* SnGeSi6 [P3m1], 1 + 1 superlattice: GGA-PBEsol volume 22.0 Å³ per atom
* 2H-AlP: GFN1-xTB (tight binding) volume 21.5 Å³ per atom
* YScIn [P3m1], 2 + 2 superlattice: GGA-PBE volume 25.8 Å³ per atom
* In2PAs [P-4m2]: r²SCAN volume 27.1 Å³ per atom
* In2AlGaAs4 [Pm], 1 + 1 superlattice: r²SCAN volume 25.5 Å³ per atom
* Mo: SCAN volume 15.5 Å³ per atom [lab value: volume = 15.59 Å³/atom (diffraction)]
* CsKNa2Au4 [Pmmm], 3 + 3 superlattice: GGA-PBEsol volume 25.8 Å³ per atom
* AlSbO3 [Pm-3m]: MACE-MPA-0 (machine-learned potential) volume 10.9 Å³ per atom
* Ni-Cu-Al compound NiCuAl [P3m1]: PET-OMat-S (machine-learned potential) volume 12.4 Å³ per atom
* Ba2TiSnO6 [P4/mmm]: GGA-PBEsol volume 13.3 Å³ per atom
* cadmium zinc telluride CdZnTe2 [I-42d]: PET-OMat-S (machine-learned potential) volume 32.8 Å³ per atom
* La-Lu-Sc compound La6LuSc [Pmm2], superlattice with 2/2 periodicity: GGA-PBEsol volume 32.2 Å³ per atom
* hafnium tin chloride HfSnCl8 [P-1], superlattice with 2/2 periodicity: r2SCAN+D3(BJ) volume 26.8 Å³ per atom
* anatase TiO2 [I41/amd]: GGA-PBE volume 11.7 Å³ per atom [lab value: volume = 12.01 Å³/atom (diffraction)]
* MnFeCo2Pd2Ni2 [Pmmm], superlattice with 1/1 periodicity: GGA-PBE volume 12.6 Å³ per atom
* InAlAsP [Pmm2]: PET-OMat-S (machine-learned potential) volume 24.8 Å³ per atom
* wolframite-type ScTaO4 [P2/c]: MACE-MPA-0 (machine-learned potential) volume 12.0 Å³ per atom
* nickel indium antimonide Ni2InSb [Pmn21]: GGA-PBEsol (remark: doubtful: it relaxed to a cell whose proportions differ from the given one's by over 8%) volume 16.2 Å³ per atom
* rutile SnO2 [P42/mnm]: rigid-ion Morse (force field) volume 12.0 Å³ per atom [lab value: volume = 11.91 Å³/atom (diffraction)]
* strontium palladium germanide SrPd2Ge2 [I4/mmm]: GGA-PBE volume 20.5 Å³ per atom
* TaAsP [P4/mmm], superlattice with 1/1 periodicity: PET-OMAD-S (machine-learned potential) volume 15.2 Å³ per atom
* KLiTaNbO6 [R3], superlattice with 2/2 periodicity: r2SCAN+D3(BJ)-ATM volume 12.3 Å³ per atom
* Hf2SO [P-6m2]: optB88-vdW volume 14.6 Å³ per atom
* orthorhombic KNbO3: GGA-PBE volume 13.4 Å³ per atom [lab value: volume = 12.94 Å³/atom (diffraction)]
* palladium platinum silicide PdPtSi2 [Pmn21], superlattice with 2/2 periodicity: MACE-MPA-0 (machine-learned potential) volume 15.0 Å³ per atom
* Cs2CdPbF6 [R-3m], 2 + 2 superlattice: GGA-PBEsol volume 19.9 Å³ per atom
* zirconium titanium selenide ZrTiSe4 [P-3m1], superlattice with 2/2 periodicity: DFT-LDA volume 22.0 Å³ per atom [lab value: ZrTiSe4 (P2/m): volume = 23.13 Å³/atom (diffraction)]
* aluminum gallium nitride AlGaN2 [P-3m1], superlattice with 4/4 periodicity: GGA-PBE volume 10.8 Å³ per atom
* In6As4SbP [P3m1], superlattice with 1/1 periodicity: PET-OMAD-S (machine-learned potential) volume 28.8 Å³ per atom
* Au2AgIn [Pmm2]: PET-MAD-S 1.6 (machine-learned potential) volume 18.9 Å³ per atom
* La-Lu compound La3Lu [Imm2]: r²SCAN volume 35.8 Å³ per atom
* tungsten oxide WO3 [R-3c]: SevenNet-0 (machine-learned potential) volume 14.4 Å³ per atom [lab value: WO3 (P21/c): volume = 13.22 Å³/atom (diffraction)]